DFT results

Rb2PdCdHgCl8 (space group Cm, No. 8) by r2SCAN meta-GGA → conduction-band effective mass 2.75 m₀
ScGeS (space group P4/nmm) by DFT (PBEsol) → cell volume per atom 17.6 Å³ per atom
Cs3SO4F (space group P-43m, No. 215) by DSH → computed E_gap 9.01 eV
Pb3ZnS4 (space group Amm2) by GW (G0W0 from PBE) → computed E_gap 1.08 eV
Cs2RbTlF4 (space group P2/m, No. 10) by HSE12s → computed minimum direct band gap 5.642 eV, Voigt–Reuss–Hill shear modulus 11.42 GPa, E_VRH 30.04 GPa, Hill-averaged Poisson ratio 0.315, isotropic aggregate VP 2.830 km s⁻¹, speed of sound (shear waves, polycrystal) 1.471 km s⁻¹
TaCu5 (space group Cmmm, No. 65) by r2SCAN meta-GGA → ρ 10.85 g cm⁻³, average nearest-neighbor distance ⟨dNN⟩ 2.508 Å, a 3.947 Å, b 11.06 Å, lattice parameter c 3.495 Å, average nearest-neighbor distance at the 12-coordinate Cu site 2.622 Å
Y3PdZn2 (space group P-3m1, No. 164) by DFT (PBEsol) (remark: without LO-TO splitting) → top zone-centre optical mode 173 cm-1
TaMo2N3 (space group Amm2, No. 38) by vdW-DF2 → cell volume per atom 11.2 Å³ per atom
ordered Ga0.5Al0.5Sb (space group R3m, No. 160) by HSE12s → computed E_gap 1.27 eV
Zn2Ge2P3Bi (space group C2, No. 5) by DFT-LDA → conduction-band effective mass 0.05 m₀
Mn3CoNi2 (space group Pmmm, No. 47) by DFT (PBEsol) (remark: not the ground state) → ρ 9.097 g cm⁻³, average nearest-neighbor distance ⟨dNN⟩ 2.403 Å, a 2.429 Å, b 3.515 Å, lattice parameter c 7.294 Å, average nearest-neighbor distance at the 12-coordinate Mn site 2.449 Å
ZrS (space group I41md) by r2SCAN meta-GGA → cell volume per atom 17.9 Å³ per atom; vs measured: ZrS (P4/nmm): volume = 19.88 Å³/atom (diffraction)